Calculated properties

1. B1 Co2 (No. 140), uniaxially strained by -1% along [110]: GGA-PBEsol density of states within about 0.2 eV of the Fermi level 1.020 states/eV per atom, spin polarisation near the Fermi level -48.59 %, largest spin moment on one atom 0.968 μB, energy relative to the unstrained cell 0.758 meV/atom, uniaxial stress, positive in tension -3.300 GPa [experimental value: unstrained B1 Co2 (I4/mcm): ordered moment = 0.764 μB (for Co, saturation magnetization)]
2. Hg1 Pb1 Se1 (No. 129): GGA-PBEsol refractive index at 193 nm 0.763
3. N (P-1), -1.5% uniaxial strain along [010]: r²SCAN+D3(BJ) mean electron effective mass 1.31 electron masses
4. Al3 Rh2 (No. 164): HSE06 density of states within about 0.2 eV of the Fermi level 0.475 states/eV per atom
5. F1 Se1 Y1 (No. 12): SevenNet-0+D3(BJ) (machine-learned potential) bulk modulus 64 GPa
6. Fe13 Ge3 (No. 221), +1.5% uniaxial deformation along [110], cell otherwise fixed: HSE06 net magnetic moment 2.30 μB per atom
7. BaTa7O9 (P4/mmm): r²SCAN volume 12.8 Å³ per atom
8. Co5Pd4Ni (P3m1), +2% uniaxial strain along [1-100], other dimensions held: r²SCAN net magnetic moment 1.17 μB per atom
9. ZrTiN2 (C2), -4.5% biaxial strain in the (010) plane: HSE06 computed band gap 0.00 eV
10. Ir1 Mo1 Sc1 Ta1 (No. 216), lattice fixed to that of TiTaMoIr: HSE06 elastic constant C44 97.19 GPa, Poisson's ratio (Hill average) 0.313, longitudinal speed of sound in a polycrystal 5.508 km/s, transverse speed of sound in a polycrystal 2.874 km/s, elastic Debye temperature 383.6 K
11. Ir1 Ni1 Si1 (No. 129): GGA-PBEsol (remark: without LO-TO splitting) highest zone-center phonon frequency 451 cm⁻¹
12. Al4 Ca1 Pd2 Si2 Sr1 (No. 5), -2.4% (100) biaxial strain: r²SCAN volume 18.6 Å³ per atom
13. Fe3 Ir2 Ni6 Pd1 (No. 25), lattice fixed to that of Fe$_3$Co$_2$PdNi$_6$: r²SCAN density of states within about 0.4 eV of the Fermi level 0.681 states/eV per atom, spin polarisation near the Fermi level -28.02 %, largest spin moment on one atom 3.125 μB
14. Al2 Mn1 O6 Ti1 (No. 146): MACE-MPA-0 (machine-learned potential) (remark: not the ground state; without LO-TO splitting) highest zone-center phonon frequency 680 cm⁻¹
15. Br2 Ge1 O2 Sn1 (No. 99): LDA density of states within about 0.2 eV of the Fermi level 0.528 states/eV per atom
16. Ba4 O12 Ru3 Ti1 (No. 166), at 7.5 gigapascals: LDA net magnetic moment 0.00 μB per atom
17. Al6 S1 Se5 (No. 156), (0001) in-plane biaxial strain of +3%, no out-of-plane cell relaxation: HSE06+D3 mean electron effective mass 0.49 electron masses
18. Mo3 Ru5 (No. 123): r²SCAN density 11.17 g/cm³, mean distance to the nearest neighbour 2.593 Å, lattice constant a 3.156 Å, lattice constant c 11.84 Å, mean distance from the Ru site to its 8 nearest neighbours 2.709 Å
19. Sc6RuTe2 (P-62m), -2.25% uniaxial strain along [1-100]: r²SCAN lattice constant a 7.649 Å, lattice constant c 3.861 Å, density 5.209 g/cm³, mean distance to the nearest neighbour 2.815 Å, shortest distance from Sc to its first shell of neighbours 2.575 Å, longest distance from Sc to its first shell of neighbours 3.508 Å [experimental value: unstrained Sc6RuTe2 (P-62m): a = 7.719 Å (polycrystal, 295 K, powder X-ray diffraction)]
20. ZrAg3 (P4/nmm): PET-MAD-S 1.6 (machine-learned potential) shear modulus (Hill average) 30.04 GPa, Young's modulus (Hill average) 80.51 GPa, elastic constant C11 114.1 GPa, elastic constant C12 59.84 GPa, elastic constant C13 75.90 GPa, elastic constant C33 103.6 GPa
21. Ba4AgAu2Bi (R3m), R3m order with 50% unlike pairs: HSE12s density of states within about 0.4 eV of the Fermi level 0.545 states/eV per atom
22. Li1 Na2 Sb1 Se4 (No. 82): LDA formation energy -0.69 eV per atom
23. Ba2 La1 Nb1 O6 (No. 12): vdW-DF2 volume 17.2 Å³ per atom [experimental value: volume = 15.61 Å³/atom (300 K, diffraction)]
24. Cr6 Ga1 P1 (No. 200): MS1 density of states within about 0.2 eV of the Fermi level 0.632 states/eV per atom